C18H22Br4Hg2S2 (P-1): theory against experiment

Volume. Calculations give 12.07 Å³/atom with r2SCAN+rVV10. Experiment gives 12.64 Å³/atom (293 K, diffraction).